Formula & Symmetry & System & Functional & Remark & Average volume per atom [Å³ per atom] & experimental value \\
\hline
zirconium ditelluride & R$\bar{3}$m & - & HSE06+D3(BJ) & - & 29.1 & - \\
MgTe & F-43m & - & DFT-PBEsol & - & 33.3 & MgTe (P63mc): volume = 33.00 Å³/atom (diffraction) \\
AgAuSn$_{8}$ & C222 & - & MACE-MPA-0 (machine-learned potential) & - & 26.3 & - \\
HfNbCSn & P63mc & - & DFT-r2SCAN & - & 16.5 & - \\
CuHg$_{2}$GaTe$_{2}$SeS & P1 & - & DFT-HSE06 & - & 27.4 & - \\
CaAgInSi2 & I-4m2 & - & DFT-r2SCAN & - & 20.9 & - \\
GaAl$_{5}$SbAs$_{5}$ & P3m1 & biaxial ε$_{∥}$ = -4.5%, (0001) plane & DFT-r2SCAN & - & 22.2 & - \\
V$_{9}$Ti$_{2}$Re & Cmmm & biaxial ε$_{∥}$ = +3%, (010) plane & DFT-HSE06 & - & 14.0 & - \\
rock-salt barium oxide & - & biaxial ε$_{∥}$ = +1.2%, (001) plane & optB88-vdW & - & 22.5 & - \\
orthorhombic tridymite (silica) & C222$_{1}$ & biaxial ε$_{∥}$ = +1%, (100) plane & non-SCC DFTB (tight binding) & - & 14.3 & unstrained SiO2 (C2221): volume = 15.08 Å³/atom (diffraction) \\
Cs$_{2}$SiGeH$_{6}$ & Pm & - & DFT-PBEsol & - & 20.1 & - \\
molybdenum & - & biaxial ε$_{∥}$ = -0.8%, (111) plane & revTPSS & - & 15.4 & unstrained Mo (Im-3m): volume = 15.58 Å³/atom (diffraction) \\
magnesium hafnate & R32 & - & DFT-r2SCAN & - & 12.0 & - \\
CuInSSe & I2$_{1}$2$_{1}$2$_{1}$ & - & DFT-r2SCAN & - & 22.8 & - \\
rock-salt boron nitride & - & - & CHGNet 0.3.0 (machine-learned potential) & - & 5.6 & BN (F-43m): volume = 5.91 Å³/atom (diffraction) \\
Zr$_{2}$NiAl & Pmm2 & - & DFT-HSE06 & - & 18.0 & - \\
V$_{2}$MoCo$_{9}$ & P$\bar{3}$m1 & - & r²SCAN+rVV10 & - & 10.7 & - \\
BaZnSi & P6$_{3}$/mmc & - & DFT-HSE06 & - & 27.2 & volume = 26.90 Å³/atom (diffraction) \\
spinel MgV$_{2}$O$_{4}$ & Fd$\bar{3}$m & biaxial ε$_{∥}$ = +3%, (001) plane & DFT-PBEsol & not the ground state & 10.4 & unstrained MgV2O4 (Fd-3m): volume = 10.66 Å³/atom (diffraction) \\
La$_{7}$In & Fm$\bar{3}$m & uniaxial strain ∥ [110]: +4.5% & MS0 & - & 33.9 & - \\
Au2MgZnAs2 & P-4m2 & - & rev-vdW-DF2 & - & 20.2 & - \\
HfVGe & P4/nmm & - & HSE12 & - & 16.3 & - \\
Ge3SnO8 & Cmmm & - & DFT-r2SCAN & - & 10.0 & - \\
GaAl2As3 & P3m1 & +1% biaxial strain in the (10-10) plane & PET-MAD-S 1.6 (machine-learned potential) & - & 23.2 & - \\